Simulation summary

PBEsol run on Mg4GeSnO8 (P2/m), on the lattice of Mg4HfSnO8 finished: hole mass (harmonic mean over directions) = 1.783 m_e
r2SCAN+rVV10 run on SnSiGe2 (R3m) (remark: doubtful: it includes the strain energy of another functional's geometry) finished: formation energy = 0.10 eV per atom
r2SCAN run on HfS3, sheet, +2.4% biaxial strain in its plane finished: ionization energy = 6.29 eV
PBE run on epsilon-Hf3N2 finished: volume = 14.0 Å³ per atom
PW91 run on CoNiGeSi (P21), -0.5% biaxial strain in the (100) plane finished: density of states at the Fermi level = 0.482 states/eV per atom
PBEsol run on ScInN2 (I41/amd), at 15 GPa finished: volume = 11.1 Å³ per atom
PBE run on AgCuSn (I4mm), at 16 GPa finished: density of states within about 0.2 eV of the Fermi level = 0.241 states/eV per atom, mean Fermi velocity = 10.93 10⁵ m/s
HSE06@PBE run on BiInSe2Te, sheet finished: computed band gap = 1.34 eV
SCAN run on Al4Ir2MoRu2 (P3m1), -1.5% uniaxial strain along [0001] finished: volume = 16.4 Å³ per atom
PBE run on zirconium nitride (ZrN) (P63/mmc), -3% uniaxial strain along [1-100], other dimensions held finished: density of states within about 0.2 eV of the Fermi level = 0.279 states/eV per atom, energy relative to the unstrained cell = 17.33 meV/atom, uniaxial stress, positive in tension = -15.27 GPa
PBE+D4 run on wurtzite AlP (P63mc), +3% uniaxial strain along [1-100] finished: mean electronic relative permittivity = 8.249; vs experiment: unstrained AlP (F-43m): electronic permittivity = 7.5 (300 K)
PET-OMat-S (machine-learned potential) run on HfO5W (Pmm2) finished: shear modulus (Hill average) = 43.26 GPa, Young's modulus (Hill average) = 119.7 GPa, Poisson's ratio (Hill average) = 0.384, longitudinal speed of sound in a polycrystal = 5.622 km/s, transverse speed of sound in a polycrystal = 2.444 km/s, elastic Debye temperature = 337.1 K
PBEsol run on N2ScY (P2/m) finished: volume = 12.8 Å³ per atom
PBEsol run on ordered Hf0.25Zr0.75O2 (Amm2), +1.5% uniaxial strain along [100] finished: volume = 11.1 Å³ per atom
SCAN run on GeTe2Zn (R-3m) (remark: doubtful: it includes the strain energy of another functional's geometry) finished: formation energy = -0.10 eV per atom
PW91 run on AgAl2Mn (P4/mmm) finished: magnetic moment = 0.50 μB per atom
HSE06 run on hafnium diselenide (HfSe2), sheet, on the lattice of HfS2 finished: electron affinity = 4.90 eV
PBEsol run on AlAs2Ga2P (C2), +2.25% biaxial strain in the (001) plane finished: electron effective mass = 0.07 electron masses
PBE run on ordered CdSe0.5Te0.5 (R3m) finished: lattice constant a = 4.538 Å, lattice constant c = 22.23 Å, density = 5.421 g/cm³, mean distance to the nearest neighbour = 2.732 Å, shortest distance from Cd to another atom = 2.681 Å
PBEsol run on Zr2GaBi (Amm2) finished: density of states within about 0.2 eV of the Fermi level = 0.368 states/eV per atom, mean Fermi velocity = 3.654 10⁵ m/s
r2SCAN run on Heusler GeMnNi2 finished: density of states within about 0.2 eV of the Fermi level = 0.540 states/eV per atom, mean Fermi velocity = 5.059 10⁵ m/s, spin polarisation near the Fermi level = -23.64 %, largest spin moment on one atom = 3.675 μB
GW (G0W0@PBE) run on Al5InN6 (P3m1) finished: computed smallest direct gap = 2.713 eV
HSE06@PBE run on LuInTa2O8 (P2), +1.5% biaxial strain in the (001) plane finished: computed smallest direct gap = 5.530 eV
LDA run on Li2SiO3 (Cmc21) finished: computed smallest direct gap = 5.488 eV
PET-OMat-S (machine-learned potential) run on CaLi4MgSi2 (R3m), +2% biaxial strain in the (0001) plane (remark: doubtful: it relaxed to a cell whose proportions differ from the given one's by over 8%) finished: volume = 19.3 Å³ per atom
LDA run on C54 titanium disilicide, +2% biaxial strain in the (001) plane finished: computed band gap = 0.00 eV; vs experiment: unstrained TiSi2 (Fddd): band gap = 0 eV (a metal, no gap)
PET-OMat-S (machine-learned potential) run on fluorite-type cobalt disilicide finished: volume = 12.8 Å³ per atom; vs experiment: volume = 12.87 Å³/atom (diffraction)
PET-OMat-S (machine-learned potential) run on cubic SrTiO3 (Pm-3m), -1.2% uniaxial strain along [111] finished: energy relative to the unstrained cell = 1.456 meV/atom, uniaxial stress, positive in tension = -3.231 GPa
r2SCAN run on Co3O8Zn2 (P63mc), +1% biaxial strain in the (0001) plane finished: lattice constant a = 5.702 Å, lattice constant c = 9.134 Å, density = 5.624 g/cm³, mean distance to the nearest neighbour = 1.878 Å, shortest distance from Co to its first shell of neighbours = 1.821 Å, longest distance from Co to its first shell of neighbours = 1.939 Å
PBE run on SnHf3O8 (C2/m) finished: volume = 12.7 Å³ per atom
MACE-MPA-0 (machine-learned potential) run on HfO6Pb2Sn (P4/mmm) finished: lowest optical phonon at the zone centre (negative if imaginary) = -110.9 cm⁻¹
SevenNet-0 (machine-learned potential) run on ordered NiGe0.4Si0.6 (P4/mmm) (remark: doubtful: it relaxed to a cell whose proportions differ from the given one's by over 8%) finished: volume = 12.1 Å³ per atom